Simulation summary

[GGA-PBE] fcc Cu, pressurized to 8 GPa: atomic volume = 11 Å³ per atom [observed: Cu (Fm-3m) at ambient pressure: volume = 11.60 Å³/atom (diffraction)]
[AM05] ZnTe in R3m, No. 160: computed energy gap = 1.3 eV [observed: ZnTe (F-43m): band gap = 2.3 eV (bulk)]